Crystal  Space group  Theory  Result  lab value
trigonal LaHfPd2Ga2  P-3m1  MACE-MPA-0 (machine-learned potential)  shear modulus (VRH average) 35.37 GPa; Young's modulus (Voigt–Reuss–Hill average) 93.24 GPa; elastic stiffness c11 176.0 GPa; elastic stiffness c12 88.84 GPa; elastic stiffness c13 49.87 GPa; elastic stiffness c33 95.71 GPa  -
hexagonal Ba2Zn2SiAl  P-6m2  PET-MAD-S 1.6 (machine-learned potential)  shear modulus (VRH average) 19.65 GPa; Young's modulus (Voigt–Reuss–Hill average) 50.34 GPa; elastic stiffness c11 66.24 GPa; elastic stiffness c12 29.91 GPa; elastic stiffness c13 25.33 GPa; elastic stiffness c33 54.24 GPa  -
trigonal Li3Ag2HgAt6  P31m  PET-MAD-S 1.6 (machine-learned potential)  shear modulus (VRH average) 1.61 GPa; Young's modulus (Voigt–Reuss–Hill average) 4.69 GPa; elastic stiffness c11 20.07 GPa; elastic stiffness c12 18.41 GPa; elastic stiffness c13 15.85 GPa; elastic stiffness c33 22.41 GPa  -
PbScO2F  P21/m  GGA-PBEsol  shear modulus (VRH average) 24.09 GPa; Young's modulus (Voigt–Reuss–Hill average) 61.36 GPa; Hill-averaged Poisson ratio 0.274; polycrystalline P-wave velocity 3.440 km s⁻¹; isotropic aggregate V_S 1.921 km s⁻¹  -
orthorhombic ZrNiSi  Pnma  PET-OMAD-S (machine-learned potential)  shear modulus (VRH average) 94.67 GPa; Young's modulus (Voigt–Reuss–Hill average) 237.3 GPa; Hill-averaged Poisson ratio 0.253; polycrystalline P-wave velocity 6.513 km s⁻¹; isotropic aggregate V_S 3.744 km s⁻¹; elastic Debye temperature θ_D 506.6 K  -
triclinic Y2Cu2Sn2Se5S  P1  GGA-PBEsol  shear modulus (VRH average) 23.36 GPa; Young's modulus (Voigt–Reuss–Hill average) 59.33 GPa; highest Γ-point phonon frequency of the simulation cell 257.2 cm^-1; mixing energy relative to YCuSnS3 and YCuSnSe3 in the Ama2 structure 0.847 meV per atom; Hill-averaged Poisson ratio 0.270; polycrystalline P-wave velocity 3.527 km s⁻¹  -
rhombohedral ZrTiNSe  R3m  PET-OMat-S (machine-learned potential)  shear modulus (VRH average) 86.92 GPa; Young's modulus (Voigt–Reuss–Hill average) 218.8 GPa; elastic stiffness c11 247.6 GPa; elastic stiffness c12 80.07 GPa; elastic stiffness c13 110.3 GPa; elastic stiffness c33 270.1 GPa  -
CuAu-ordered CuInS2  P-4m2  DFT-LDA  shear modulus (VRH average) 28.62 GPa; Young's modulus (Voigt–Reuss–Hill average) 77.19 GPa; elastic stiffness c11 136.2 GPa; elastic stiffness c12 46.75 GPa; elastic stiffness c13 72.40 GPa; elastic stiffness c33 108.3 GPa  -
orthorhombic CsVSe3  C2221  GGA-PBEsol  shear modulus (VRH average) 12.03 GPa; Young's modulus (Voigt–Reuss–Hill average) 30.31 GPa; Hill-averaged Poisson ratio 0.260; polycrystalline P-wave velocity 2.690 km s⁻¹; isotropic aggregate V_S 1.533 km s⁻¹; elastic Debye temperature θ_D 168.5 K  -
cubic BeZn3S4  P-43m  PET-OMat-S (machine-learned potential)  shear modulus (VRH average) 39.40 GPa; Young's modulus (Voigt–Reuss–Hill average) 100.4 GPa; elastic stiffness c11 108.7 GPa; elastic stiffness c12 56.86 GPa; elastic stiffness c44 52.19 GPa; Hill-averaged Poisson ratio 0.274  -
Pt3Au2  P-3m1  EAM (force field)  shear modulus (VRH average) 34.59 GPa; Young's modulus (Voigt–Reuss–Hill average) 98.25 GPa; elastic stiffness c11 299.1 GPa; elastic stiffness c12 207.2 GPa; elastic stiffness c13 171.9 GPa; elastic stiffness c33 211.1 GPa  -
tetragonal ordered Hf0.5Zr1.5P  I4mm  MACE-MPA-0 (machine-learned potential)  shear modulus (VRH average) 75.75 GPa; Young's modulus (Voigt–Reuss–Hill average) 198.8 GPa; elastic stiffness c11 227.6 GPa; elastic stiffness c12 155.3 GPa; elastic stiffness c13 124.4 GPa; elastic stiffness c33 338.4 GPa  -
monoclinic Hf2NbVN2  Pm  SevenNet-l3i5 (machine-learned potential)  shear modulus (VRH average) 76.77 GPa; Young's modulus (Voigt–Reuss–Hill average) 206.7 GPa; Hill-averaged Poisson ratio 0.346; polycrystalline P-wave velocity 5.539 km s⁻¹; isotropic aggregate V_S 2.687 km s⁻¹; elastic Debye temperature θ_D 375.1 K  -
monoclinic ordered Co5Si0.5Ge0.5  C2/m  MACE-MPA-0 (machine-learned potential)  shear modulus (VRH average) 87.91 GPa; Young's modulus (Voigt–Reuss–Hill average) 229.7 GPa; highest Γ-point phonon frequency of the simulation cell 269.7 cm^-1; mixing energy relative to Co5Ge and Co5Si in the Cmmm structure 2.762 meV per atom; Hill-averaged Poisson ratio 0.306; polycrystalline P-wave velocity 6.021 km s⁻¹  -
orthorhombic Ga2Al2As3Sb  Cmm2  GFN1-xTB (tight binding)  shear modulus (VRH average) 23.94 GPa; Young's modulus (Voigt–Reuss–Hill average) 63.41 GPa; Hill-averaged Poisson ratio 0.324; Vickers hardness predicted by an empirical model 3.615 GPa; polycrystalline P-wave velocity 4.432 km s⁻¹; isotropic aggregate V_S 2.260 km s⁻¹  -
orthorhombic Li3Sc3Ag3Al2Ga  Imm2  GGA-PBEsol  shear modulus (VRH average) 51.06 GPa; Young's modulus (Voigt–Reuss–Hill average) 127.0 GPa; highest Γ-point phonon frequency of the simulation cell 399.5 cm^-1; mixing energy relative to LiScAgAl and LiScAgGa in the F-43m structure 0.197 meV per atom; Hill-averaged Poisson ratio 0.244; polycrystalline P-wave velocity 5.432 km s⁻¹  -
cubic MgPt6Pd  Fm-3m  EAM (force field)  shear modulus (VRH average) 60.04 GPa; Young's modulus (Voigt–Reuss–Hill average) 167.0 GPa; elastic stiffness c11 307.5 GPa; elastic stiffness c12 228.3 GPa; elastic stiffness c44 79.37 GPa; Hill-averaged Poisson ratio 0.391  -
PbMgSSe  R3m  PET-MAD-S 1.6 (machine-learned potential)  shear modulus (VRH average) 33.02 GPa; Young's modulus (Voigt–Reuss–Hill average) 83.37 GPa; elastic stiffness c11 96.26 GPa; elastic stiffness c12 36.53 GPa; elastic stiffness c13 39.25 GPa; elastic stiffness c33 104.4 GPa  -
trigonal CdHg4Zn3S8  P3m1  GGA-PBEsol  shear modulus (VRH average) 19.88 GPa; Young's modulus (Voigt–Reuss–Hill average) 54.08 GPa; elastic stiffness c11 86.40 GPa; elastic stiffness c12 49.68 GPa; elastic stiffness c13 48.37 GPa; elastic stiffness c33 120.6 GPa  -
tetragonal In4PAsSb2  I-4  PET-MAD-S 1.6 (machine-learned potential)  shear modulus (VRH average) 23.44 GPa; Young's modulus (Voigt–Reuss–Hill average) 60.96 GPa; elastic stiffness c11 70.86 GPa; elastic stiffness c12 40.49 GPa; elastic stiffness c13 41.17 GPa; elastic stiffness c33 70.87 GPa  -
TaNbNi6  Cmmm  PET-OMAD-S (machine-learned potential)  shear modulus (VRH average) 102.9 GPa; Young's modulus (Voigt–Reuss–Hill average) 266.6 GPa; highest Γ-point phonon frequency of the simulation cell 260.7 cm^-1; mixing energy relative to TaNi3 and NbNi3 in the I4/mmm structure -0.078 meV per atom; Hill-averaged Poisson ratio 0.296; polycrystalline P-wave velocity 5.701 km s⁻¹  -
cubic La2CuSi  Fm-3m  MACE-MPA-0 (machine-learned potential)  shear modulus (VRH average) 16.59 GPa; Young's modulus (Voigt–Reuss–Hill average) 45.27 GPa; elastic stiffness c11 73.57 GPa; elastic stiffness c12 46.88 GPa; elastic stiffness c44 19.18 GPa; Hill-averaged Poisson ratio 0.365  -
orthorhombic MgCdZn2Te4  Amm2  MACE-MPA-0 (machine-learned potential)  shear modulus (VRH average) 15.18 GPa; Young's modulus (Voigt–Reuss–Hill average) 40.33 GPa; Hill-averaged Poisson ratio 0.329; polycrystalline P-wave velocity 3.469 km s⁻¹; isotropic aggregate V_S 1.753 km s⁻¹; elastic Debye temperature θ_D 183.0 K  -
orthorhombic In3Ga2AlP6  Pmm2  PET-OMat-S (machine-learned potential)  shear modulus (VRH average) 38.21 GPa; Young's modulus (Voigt–Reuss–Hill average) 96.42 GPa; Hill-averaged Poisson ratio 0.262; Vickers hardness predicted by an empirical model 5.769 GPa; polycrystalline P-wave velocity 5.374 km s⁻¹; isotropic aggregate V_S 3.052 km s⁻¹  -
GaAs  -  GGA-PBEsol  shear modulus (VRH average) 43.24 GPa; Young's modulus (Voigt–Reuss–Hill average) 107.5 GPa; elastic stiffness c11 109.7 GPa; elastic stiffness c12 49.57 GPa; elastic stiffness c44 55.18 GPa  shear modulus = 46.6 GPa, Young's modulus = 116 GPa, C11 = 118 GPa (cubic, single crystal, 298 K), C12 = 53.4 GPa (300 K), C44 = 59.4 GPa (zinc blende)
TiPdSi  P-6m2  PET-OMAD-S (machine-learned potential)  shear modulus (VRH average) 60.32 GPa; Young's modulus (Voigt–Reuss–Hill average) 160.5 GPa; elastic stiffness c11 284.6 GPa; elastic stiffness c12 165.5 GPa; elastic stiffness c13 115.0 GPa; elastic stiffness c33 159.0 GPa  -
Ga4PAs2Sb  Amm2  PET-OMAD-S (machine-learned potential)  shear modulus (VRH average) 35.86 GPa; Young's modulus (Voigt–Reuss–Hill average) 89.97 GPa; Hill-averaged Poisson ratio 0.254; Vickers hardness predicted by an empirical model 5.415 GPa; polycrystalline P-wave velocity 4.596 km s⁻¹; isotropic aggregate V_S 2.638 km s⁻¹  -
cubic Ca3CdO4  Pm-3m  vdW-DF3-opt1  shear modulus (VRH average) 74.97 GPa; Young's modulus (Voigt–Reuss–Hill average) 186.9 GPa; highest Γ-point phonon frequency of the simulation cell 382.3 cm^-1; mixing energy relative to CaO and CdO in the Fm-3m structure -14.35 meV per atom; Hill-averaged Poisson ratio 0.246; polycrystalline P-wave velocity 6.954 km s⁻¹  -
cubic CaCuAgIn  F-43m  PET-OMAD-S (machine-learned potential)  shear modulus (VRH average) 18.62 GPa; Young's modulus (Voigt–Reuss–Hill average) 50.97 GPa; elastic stiffness c11 83.66 GPa; elastic stiffness c12 55.05 GPa; elastic stiffness c44 22.21 GPa; Hill-averaged Poisson ratio 0.368  -
tetragonal GaAlPSb  P-4m2  PET-OMAD-S (machine-learned potential)  shear modulus (VRH average) 33.76 GPa; Young's modulus (Voigt–Reuss–Hill average) 85.97 GPa; elastic stiffness c11 116.1 GPa; elastic stiffness c12 26.33 GPa; elastic stiffness c13 47.43 GPa; elastic stiffness c33 94.12 GPa  -
tetragonal Cd2SnS4  I-42m  PET-OMat-S (machine-learned potential)  shear modulus (VRH average) 12.03 GPa; Young's modulus (Voigt–Reuss–Hill average) 31.13 GPa; elastic stiffness c11 33.77 GPa; elastic stiffness c12 16.90 GPa; elastic stiffness c13 22.67 GPa; elastic stiffness c33 35.76 GPa  -
Sr3CaHg8  Cm  PET-OMAD-S (machine-learned potential)  shear modulus (VRH average) 15.10 GPa; Young's modulus (Voigt–Reuss–Hill average) 40.17 GPa; highest Γ-point phonon frequency of the simulation cell 161.6 cm^-1; mixing energy relative to CaHg2 and SrHg2 in the Imma structure 1.298 meV per atom; Hill-averaged Poisson ratio 0.330; polycrystalline P-wave velocity 2.447 km s⁻¹  -